Computed values

scheelite-type yttrium vanadate, neutral Y_V, 24-atom cell | HSE06 (remark: doubtful) | computed largest spacing between adjacent energy levels near the Fermi level: 1.718 eV [experiment: undoped YVO4 (I41/amd): band gap = 3.8 eV]
CdInAsS in R3m, Zn substituting for Cd, 1 in 7 | HSE06 | computed largest spacing between adjacent energy levels near the Fermi level: 0.875 eV | computed E_gap (HOMO-LUMO): 0.875 eV
RbKS in Pnma | v2-sregTM | computed largest spacing between adjacent energy levels near the Fermi level: 2.345 eV | computed E_gap (HOMO-LUMO): 2.345 eV
BaSe3 in Cmcm, S substituting for Se (4-fold site), 8.33% S | r2SCAN | computed largest spacing between adjacent energy levels near the Fermi level: 0.512 eV | computed E_gap (HOMO-LUMO): 0.512 eV [experiment: undoped BaSe3 (P-421m): band gap = 1.6 eV (powder, optical absorption edge)]
double perovskite strontium aluminum tantalate in Fm-3m, Bi_Sr, 1 in 8 | r²SCANh | computed largest spacing between adjacent energy levels near the Fermi level: 3.166 eV | computed E_gap (HOMO-LUMO): 1.492 eV | total magnetic moment per cell: 1 μB | maximum spin magnetic moment on a single atom: 0.327 μB
BiSb5Se3Te6 in P3m1, neutral Se_i, 45-atom cell | HSE06+D3(BJ) | computed largest spacing between adjacent energy levels near the Fermi level: 0.465 eV | computed E_gap (HOMO-LUMO): 0.465 eV
CdHg2ZnTe4 in P-4m2, neutral V_Cd, 32-atom cell | HSE06 | computed largest spacing between adjacent energy levels near the Fermi level: 0.840 eV | computed E_gap (HOMO-LUMO): 0.000 eV
Ga2BP3 in P3m1, neutral V_P (next to 1 B), 24-atom cell | TASK | computed largest spacing between adjacent energy levels near the Fermi level: 0.309 eV | computed E_gap (HOMO-LUMO): 0.000 eV
Ra2LaOsO6 in Fm-3m | HISS (remark: not the ground state) | computed largest spacing between adjacent energy levels near the Fermi level: 2.823 eV | computed E_gap (HOMO-LUMO): 2.823 eV | maximum spin magnetic moment on a single atom: 1.797 μB
NbVO5 in C2, neutral v_O (site 1 of 6), 28-atom cell | HSE06 (remark: doubtful) | computed largest spacing between adjacent energy levels near the Fermi level: 1.855 eV
In7Te10 in R32, Pb_Te (site 4 of 5), 1 in 20 | DD-PBE0 | computed largest spacing between adjacent energy levels near the Fermi level: 1.379 eV | computed E_gap (HOMO-LUMO): 1.379 eV
tetragonal AGS, Nb_Ag, 1 in 8 | PBEsol | computed largest spacing between adjacent energy levels near the Fermi level: 0.825 eV | computed E_gap (HOMO-LUMO): 0.000 eV [experiment: undoped AgGaS2 (chalcopyrite, I-42d): band gap = 2.73 eV (300 K)]